We ran r2SCAN+U on Zn3CoFe8O16 (space group P-4m2) (at 300 K) and found that its cubic forces at classical thermal displacements percent of harmonic is 17, its four phonon percent of heat carrying phonons scattering is 5 and its tunnelling percent of conductivity is 3.
We ran DFT-r2SCAN on cubic nickel diphosphide and found that its formation energy is -0.43 eV per atom. Experiment gives NiP2 (C2/c) a formation enthalpy of -129 kJ/mol (powder, thermochemical tables).
When vanadium(IV) oxide (VO2) (space group I4/m) is calculated with r2SCAN+U and HSE06, the highest polar longitudinal frequency is 849 cm-1.
When In7GaP8 (space group F-43m) is calculated with r2SCAN+rVV10, the highest mode slope is 5.9 cm-1/GPa, the highest mode Gruneisen parameter is 1.24, the least Gruneisen parameter of modes from 50 cm-1 is -1.9 and the bulk modulus is 72 GPa.